DFT results

With r²SCANh+SOC, we obtain for LaAu₅F₈ (space group I-4m2) (on the lattice of LaAg5F8) a calculated direct gap Eg,dir of 1.465 eV.
As measured, HfSe2 (1T, P-3m1) at ambient pressure has a smallest direct gap of 2.02 eV (reflectivity). Calculations on 1T-hafnium(IV) selenide (at 3 GPa) with PBE0 yield a calculated direct gap Eg,dir of 2.705 eV.
Calculations on marcasite-type FeSe2 (space group Pnnm) (at 2 GPa) with TPSSh yield a calculated direct gap Eg,dir of 1.895 eV.
With B3PW91, we obtain for CdAl₄As₄Se (space group R3m) a calculated direct gap Eg,dir of 2.732 eV.
With DFT-PBEsol, we obtain for KTlS (space group P3m1) (on the lattice of RbTlS) a calculated direct gap Eg,dir of 1.587 eV.
With HISS, we obtain for Au2Bi2O2SSe (space group P4mm) a calculated direct gap Eg,dir of 1.587 eV.
With DD-r²SCANH, we obtain for Cs₂ScAlTe₄ (space group C2) (+2% biaxial strain in the (001) plane) a calculated direct gap Eg,dir of 3.781 eV.
In the lab, ZnTiO3 (R-3) shows a band gap of 3.06 eV. With TASK, we obtain for ilmenite-type ZnTiO3 (space group R-3) a calculated direct gap Eg,dir of 3.885 eV.
In the lab, unstrained Ba3Lu4O9 (R3) shows a band gap of 5.64 eV (powder, diffuse reflectance). Calculations on Ba₃Lu₄O₉ (space group R3) (-0.75% uniaxial strain along [1-100]) with DD-r²SCANH yield a calculated direct gap Eg,dir of 6.070 eV.
Calculations on Sr₂TeH₂ (space group I4/mmm) (on the lattice of Ca2TeH2) with DFT-HSE06 yield a calculated direct gap Eg,dir of 2.523 eV.
With DFT-PBEsol, we obtain for Sr2YInAg2Se6 (space group Cm) a calculated direct gap Eg,dir of 0.361 eV.
Calculations on Li₆YLuP₄ (space group C2/m) with WC yield a calculated direct gap Eg,dir of 0.189 eV.
With DFT-PBEsol, we obtain for GaAlN₂ (space group R-3m) (at 6 GPa) a calculated direct gap Eg,dir of 2.983 eV.
Calculations on Li2CsI3 (space group P-4m2) (at 4 GPa) with BEEF-vdW yield a calculated direct gap Eg,dir of 4.237 eV.
With DFT-PBEsol, we obtain for Mg₂GeSiN₄ (space group I-4) a calculated direct gap Eg,dir of 3.477 eV.
Calculations on B₂NP (space group P3m1) (at 8 GPa) with DFT-HSE06 yield a calculated direct gap Eg,dir of 1.962 eV.
Experimentally, GaAl2N3 (alloy, P63mc) has a band gap of 4.87 eV (film, optical transmittance and reflectance). With M11, we obtain for GaAl2N3 (space group Imm2) a calculated direct gap Eg,dir of 9.977 eV.
Experiment gives GaS (3-layer polytype, R-3m) a band gap of 2.55 eV (film, room-temperature photoluminescence). With TPSSh, we obtain for gallium monosulfide (GaS) (space group R-3m) (-1.5% uniaxial strain along [0001], other dimensions held) a calculated direct gap Eg,dir of 2.355 eV.
With DFT-PBEsol, we obtain for Ga₃P₂As (space group P3m1) (-1.5% biaxial strain in the (0001) plane) a calculated direct gap Eg,dir of 1.277 eV.
Measurements on KTaO3 (Pm-3m) find a smallest direct gap of 4.35 eV (single crystal, spectroscopic ellipsometry). Calculations on potassium metatantalate (KTaO₃) (space group Pm-3m) with r²SCAN0 yield a calculated direct gap Eg,dir of 5.248 eV.
With DFT-HSE06, we obtain for Rb₅H₄Cl (space group Immm) a calculated direct gap Eg,dir of 4.225 eV, a shear modulus (VRH average) of 8.44 GPa, an E_Hill of 20.64 GPa, a Poisson's ratio (Voigt–Reuss–Hill average) of 0.223, a polycrystalline longitudinal sound velocity of 3.018 km s⁻¹ and a polycrystalline transverse sound velocity of 1.802 km s⁻¹.
Calculations on Li₇TaO₆ (space group R3) (+2.4% biaxial strain in the (0001) plane) with DFT-HSE06 yield a calculated direct gap Eg,dir of 5.832 eV.
Calculations on Ga₃Al₃B₂As₈ (space group R3m) with PBEsol+D3(BJ) yield a calculated direct gap Eg,dir of 0.183 eV.
Calculations on Cd2Br3Cl3 (space group C2) (at 1.5 GPa) with DFT-HSE06 yield a calculated direct gap Eg,dir of 3.743 eV.